First-principles data

Zr2InAl [I-4m2]; hybrid DFT (HSE06); density of states within about 0.2 eV of the Fermi energy: 0.314 states/eV per atom; Fermi velocity averaged over the Fermi surface: 4.053 10⁵ m/s
NbCu3 [P4/nmm]; DFT (PBEsol); V/N: 13.0 Å3/atom
KYSSe [R3m]; hybrid DFT (HSE06); D_calc: 3.613 g/cm³; avg. NN distance rNN: 2.913 angstrom; unit-cell parameter a: 4.114 angstrom; c-axis lattice parameter: 22.48 angstrom; average distance from the K site to its 6 nearest neighbors: 3.254 angstrom
MoIr [P4/mmm]; hybrid DFT (HSE06); V/N: 14.5 Å3/atom; vs observed: MoIr (Pmma): volume = 14.64 Å³/atom (diffraction)
Ga5AsSb4 [Imm2]; PET-OMAD-S+D3(BJ) (machine-learned potential); Voigt–Reuss–Hill shear modulus: 29.25 GPa; VRH Young's modulus: 74.79 GPa; polycrystalline Poisson's ratio ν (Hill average): 0.279; Vickers hardness (empirical model): 4.417 GPa; polycrystalline P-wave velocity: 4.071 km/s; transverse elastic wave velocity in the polycrystal: 2.256 km/s
CrTiTaC3 [Imm2]; DFT (r2SCAN); V/N: 10.2 Å3/atom
CuAl3P2Se2 [P-4m2], +2% (001) biaxial strain; DFT (PBEsol) (remark: doubtful); static relative permittivity: 10.6
Mn2As3P5 [P1]; hybrid DFT (HSE06); V/N: 15.5 Å3/atom
Zr4CoPd [I422]; EAM (force field); highest Γ-point phonon frequency of the simulation cell: 256.7 cm⁻¹
MoNiGa [I4mm], constrained to the TaNiGa lattice; DFT (PBEsol); lowest optical phonon frequency at Γ (imaginary shown as negative): 143.5 cm⁻¹
Ni2Cd3 [P-3m1], constrained to the Pd2Cd3 lattice; HSE03; lowest optical phonon frequency at Γ (imaginary shown as negative): 73.58 cm⁻¹
Mg2GeSn [I4/mmm]; DFT (PBEsol) (remark: doubtful); intraband plasma frequency ωp (E ∥ c): 7.580 eV
AgCu2AuSn2 [I4mm]; PET-OMat-S (machine-learned potential) (remark: without LO-TO splitting); highest-frequency Γ mode without LO–TO splitting: 168 cm⁻¹
K3CdH5 [I4/mcm]; DFT (PBEsol); ΔEf: -0.20 eV/atom
KBa2BiO5 [Immm], -2% (010) biaxial strain; hybrid DFT (HSE06); calculated energy gap: 3.11 eV
SrCa2F6 [P-31m]; vdW-DF-cx; Voigt–Reuss–Hill shear modulus: 23.30 GPa; VRH Young's modulus: 61.95 GPa; elastic tensor component C11: 109.0 GPa; elastic tensor component C12: 57.60 GPa; elastic tensor component C13: 50.92 GPa
TiV2Mn [Immm]; DFT (r2SCAN); density of states within about 0.4 eV of the Fermi energy: 0.978 states/eV per atom
CdSnGeZnO4 [Pm]; r2SCAN+D3(BJ) (remark: without LO-TO splitting); highest-frequency Γ mode without LO–TO splitting: 620 cm⁻¹
HfPdCoSi2 [I-4m2]; DFT (PBEsol); ΔEf: -0.74 eV/atom
orthorhombic lanthanum cuprate; DFT (PBEsol) (remark: without LO-TO splitting); highest-frequency Γ mode without LO–TO splitting: 662 cm⁻¹; vs observed: highest zone-centre phonon = 684 cm⁻¹ (10 K, infrared reflectance with Kramers-Kronig analysis)
Mg2Si (magnesium silicide) [Fm-3m]; LDA (VWN); calculated direct band gap: 1.797 eV; vs observed: smallest direct gap = 2.17 eV
NaCd2AlSe3S [Cm]; DFT (PBEsol); average high-frequency dielectric constant: 5.851; directionally averaged long-wavelength refractive index: 2.419
PtPbF6 [R-3]; hybrid DFT (HSE06); ΔEf: -1.88 eV/atom
MgHfAg4 [Cmmm]; DFT (r2SCAN); density of states within about 0.2 eV of the Fermi energy: 0.386 states/eV per atom
KSeO2H [P21/m], on the lattice of KSeO2F; DFT (PBEsol); avg. NN distance rNN: 1.866 angstrom; mean radius of the first coordination shell around the hydrogen site: 1.554 angstrom
Ca2Au2PSb [P3m1], at 3 GPa; hybrid DFT (HSE06); V/N: 22.2 Å3/atom
LaYInGa [P4mm]; DFT (PBEsol) (remark: without LO-TO splitting); highest-frequency Γ mode without LO–TO splitting: 147 cm⁻¹
Cs2NaInH6 [Fm-3m]; r2SCAN+D3(BJ)-ATM; lowest optical phonon frequency at Γ (imaginary shown as negative): 76.72 cm⁻¹; average high-frequency dielectric constant: 3.650; directionally averaged long-wavelength refractive index: 1.911; optical birefringence (extraordinary minus ordinary): 0.000
SrCu2Al [R-3m]; vdW-DF2; incompressibility: 50 GPa
Ca2ScO3 [Immm]; DFT (r2SCAN); bulk resistivity at room temperature: 23.6 μΩ cm
Au5Sn [R32], +1.5% uniaxial deformation along [0001], cell otherwise fixed; r2SCAN+D3(BJ)-ATM+SOC; density of states within about 0.2 eV of the Fermi energy: 0.261 states/eV per atom
Ti4WRu3 [I4/mmm]; r2SCAN-L; ΔEf: -0.54 eV/atom